La3Cr2N6 (I4/mmm): calculated and measured properties

Lattice constant c: calculated: PBEsol 19.77 Å | expt.: 20.508 Å
Lattice constant a: calculated: PBEsol 3.805 Å | expt.: 3.853 Å